Simulation summary

We ran r2SCAN+rVV10 on TaLi$_3$Se$_4$ (P-43m, No. 215) and found that its atomic volume is 29.6 Å3/atom.
We ran DFT (r2SCAN) on V$_2$Mg$_2$O$_7$ (P2$_1$/c, No. 14) and found that its atomic volume is 12.0 Å3/atom. In the lab, V2Mg2O7 (P-1) shows a volume of 12.13 Å³/atom (diffraction).
We ran DFT (r2SCAN) on MgLi$_2$SiC$_2$ (I-42d, No. 122) and found that its atomic volume is 9.8 Å3/atom.
When InBi$_4$Y$_{11}$S$_{24}$ (P-1, No. 2) is calculated with hybrid DFT (HSE06), the atomic volume is 25.9 Å3/atom.
When Ti2V3C4 (C2/m) is calculated with DFT (r2SCAN), the atomic volume is 10.3 Å3/atom.
When Mn2PtB2 (Cmmm) is calculated with DFT (r2SCAN), the atomic volume is 10.7 Å3/atom.
We ran DFT (r2SCAN) on Zr$_3$Ge$_2$C$_2$ (R-3m, No. 166) and found that its atomic volume is 16.1 Å3/atom.
We ran DFT (r2SCAN) on MgLa$_2$GeO$_6$ (R-3, No. 148) and found that its atomic volume is 11.7 Å3/atom.
We ran r2SCAN+rVV10 on Zr$_3$Sc$_2$S$_9$ (R-3m, No. 166) and found that its atomic volume is 22.3 Å3/atom.
We ran optB86b-vdW on SnGeTe$_2$ (Pmn2$_1$, No. 31) and found that its atomic volume is 29.8 Å3/atom.
When Sc$_6$MgC$_2$O$_6$ (Fm-3m, No. 225) is calculated with DFT (r2SCAN), the atomic volume is 11.7 Å3/atom.
We ran DFT (r2SCAN) on PrHg3Te (praseodymium mercury telluride) (Cmcm) and found that its atomic volume is 28.1 Å3/atom.
We ran DFT (r2SCAN) on Ni$_3$Ge$_2$ (P6$_3$/m, No. 176) and found that its atomic volume is 12.6 Å3/atom.
When Mo$_2$Nb$_3$IrTe$_8$ (P1, No. 1) is calculated with r2SCAN+rVV10, the atomic volume is 26.2 Å3/atom.
We ran r2SCAN+rVV10 on SnO2 (Pnma) and found that its atomic volume is 12.8 Å3/atom. When SnO2 (P42/mnm) is measured, the volume is 11.92 Å³/atom (diffraction).
We ran DFT (r2SCAN) on LiPt3Si6 (Immm) and found that its atomic volume is 15.1 Å3/atom.
When AlTaOs$_2$ (Fm-3m, No. 225) is calculated with DFT (r2SCAN), the atomic volume is 14.8 Å3/atom.
We ran r2SCAN+rVV10 on ThCu$_4$Bi$_2$O$_4$S$_4$ (I4/mmm, No. 139) (non-spin-polarized) and found that its atomic volume is 16.2 Å3/atom.
When AlHgMg (P-3m1, No. 164) is calculated with DFT (r2SCAN), the atomic volume is 20.4 Å3/atom.
When AlGaO$_3$ (P2/c, No. 13) is calculated with PBE0, the atomic volume is 9.0 Å3/atom.
We ran rev-vdW-DF2 on WCu$_2$Te$_4$ (I-42m, No. 121) and found that its atomic volume is 27.7 Å3/atom.
We ran r2SCAN+rVV10 on Ac2OsN3 (Immm) and found that its atomic volume is 16.9 Å3/atom.
When Nb$_2$Sn$_2$O$_7$ (Cc, No. 9) is calculated with r2SCAN+rVV10, the atomic volume is 13.9 Å3/atom.
We ran DFT (r2SCAN) on In$_3$CuP$_2$S$_2$ (P-4m2, No. 115) and found that its atomic volume is 23.5 Å3/atom.